Calculated properties

At the PBEsol level, tetragonal Ge$_5$SSe$_2$Te$_2$ (space group I4mm) (remark: doubtful: the gap is so narrow that the bands may be inverted) shows a m$_e$* of 0.18 m_e.

When ZrSi (FeB type, Pnma) is measured, the formation enthalpy is -37 kcal/mol (298 K). According to MS2, ZrSi (space group Fm-3m) has a ΔH$_f$ of -0.63 eV per atom.

At the r²SCAN level, orthorhombic CsKLi$_2$Cl$_4$ (space group Cmmm) shows a highest phonon frequency at q = 0 for the cell used in the calculation of 219.2 1/cm.

Experiment gives unstrained TeO3 (VF3-type rhombohedral (phase I, beta-TeO3), R-3c) a band gap of 3.25 eV (powder). According to HSE06, rhombohedral tellurium trioxide (space group R-3c) (uniaxial ε_[0001] = +3%, ε$_⊥$ = 0) has a calculated bandgap of 2.53 eV.

According to SevenNet-0 (machine-learned potential), TaMoRuPt (space group Ama2) has a lowest ω$_{opt}$(Γ) (< 0 if imaginary) of 54.89 1/cm.

According to LAK, triclinic Al$_2$In$_2$P$_2$AsSb (space group P1) has a calculated bandgap of 1.63 eV.

As measured, unstrained HfO2 (phase not stated) has a smallest direct gap of 5.9 eV. At the rMGGAC level, HfO2 (space group Pca21) (-1% biaxial strain in the (001) plane) shows a calculated lowest direct band-gap energy E$_{dir}$ of 5.234 eV.

At the r²SCAN+rVV10 level, hexagonal Ta$_2$RuN (space group P-6m2) shows an in-plane ρ$_0$ × λ (⊥ c) of 6.911 10⁻¹⁶ Ω m² and a c-axis resistivity scaling figure of merit (ρ$_{0λ}$) of 28.46 10⁻¹⁶ Ω m².

In experiments on unstrained CoAs2 (P21/c), the band gap is 0.35 eV (thermal gap, approximate). At the LC-ωPBE level, clinosafflorite (cobalt diarsenide) (under uniaxial strain of +1% in the [010] direction) shows a calculated lowest direct band-gap energy E$_{dir}$ of 3.865 eV.

According to HSE06, orthorhombic AlInAsBi (space group Pmm2) (remark: without LO-TO splitting) has an ω$_{max}$(Γ) of 318 1/cm.

According to r²SCAN, cubic Ru$_4$Ni$_3$PdP$_4$ (space group P-43m) has a volume per atom of 13.2 Å³/atom.

According to HSE06, Cs2GeP2 (space group Ibam) has a calculated lowest direct band-gap energy E$_{dir}$ of 2.400 eV.

At the SevenNet-0 (machine-learned potential) level, trigonal GaB$_2$P$_3$ (space group P3m1) (8 GPa) shows a volume per atom of 13.3 Å³/atom.

At the AM05 level, MgAg2SnSe4 (space group I-42m) (-0.5% biaxial strain in the (100) plane) (remark: doubtful: the gap is so narrow that the bands may be crossed or inverted) shows a calculated lowest direct band-gap energy E$_{dir}$ of 0.027 eV.

According to PBEsol, trigonal Mg$_6$Rh$_2$Pd (space group P-3m1) has a ΔH$_f$ of -0.39 eV per atom.

According to r²SCAN+D3(BJ)-ATM, tetragonal BaSrZr$_2$O$_6$ (space group I-42m) has a ΔH$_f$ of -3.63 eV per atom.

According to LDA, 1T-hafnium diselenide (space group P-3m1) (under uniaxial strain of -0.8% in the [11-20] direction) has a strain energy E$_s$ of 0.722 meV/atom and a uniaxial stress (tension positive) of -0.915 GPa.

According to LDA, cubic Rb$_2$PdH$_6$ (space group Fm-3m) has a volume per atom of 15.7 Å³/atom.

According to LDA, A15 Cr$_3$Ge (under biaxial strain of -1.5% in the (111) plane) has a density of states within about 0.2 eV of the Fermi energy of 0.748 states/eV per atom.

According to PBEsol, rhombohedral Pb$_4$CdSe$_2$Te$_3$ (space group R3m) has a calculated lowest direct band-gap energy E$_{dir}$ of 0.452 eV.

At the SOGGA level, cubic MgScIrNi (space group F-43m) shows a ΔH$_f$ of -0.49 eV per atom.

According to PET-MAD-S 1.6 (machine-learned potential), trigonal KLiGeF$_6$ (space group P312) has a lowest ω$_{opt}$(Γ) (< 0 if imaginary) of 94.42 1/cm.

At the r²SCAN level, cubic Mn$_2$CoGe (space group F-43m) (under biaxial strain of -2% in the (001) plane) (remark: doubtful: the run may have ended in a false, metastable or unconverged electronic or spin state) shows a lowest ω$_{opt}$(Γ) (< 0 if imaginary) of 155.1 1/cm.

At the PBEsol level, monoclinic Ca$_2$Os$_2$Ge$_2$C (space group C2/m) shows a lowest ω$_{opt}$(Γ) (< 0 if imaginary) of 104.3 1/cm.

At the PBEsol level, orthorhombic Y$_3$TaS$_7$ (space group Cmcm) (remark: without LO-TO splitting) shows an ω$_{max}$(Γ) of 473 1/cm.

According to PBEsol, tetragonal Rb$_3$AuCl$_2$ (space group I4/mmm) has a θ$_D$^el of 133.6 K.

At the PBEsol level, InGaAl2N4 (space group Amm2) (remark: without LO-TO splitting) shows an ω$_{max}$(Γ) of 723 1/cm.

When unstrained CdS (P63mc) is measured, the band gap is 2.42 eV. According to r²SCAN, rock-salt cadmium sulphide (space group Fm-3m) (under biaxial strain of +1% in the (110) plane) has a calculated bandgap of 0.68 eV.

At the LAK level, PbGe (space group P3m1) shows a volume per atom of 33.6 Å³/atom.

At the PBEsol level, tetragonal Hf$_2$Pb (space group I4/mmm) (remark: without LO-TO splitting) shows an ω$_{max}$(Γ) of 144 1/cm.

According to rSCAN, trigonal NbSi$_5$C$_6$ (space group P3m1) has a density of states within about 0.4 eV of the Fermi energy of 0.181 states/eV per atom.

According to PBEsol, tetragonal CoPt$_7$ (space group I4/mmm) has a density of states within about 0.2 eV of the Fermi energy of 1.399 states/eV per atom, a spin polarization around the Fermi energy of -24.01 %, a Voigt–Reuss–Hill shear modulus of 93.01 GPa, a VRH Young's modulus of 251.0 GPa, an elastic stiffness c11 of 370.8 GPa and an elastic stiffness c12 of 238.7 GPa.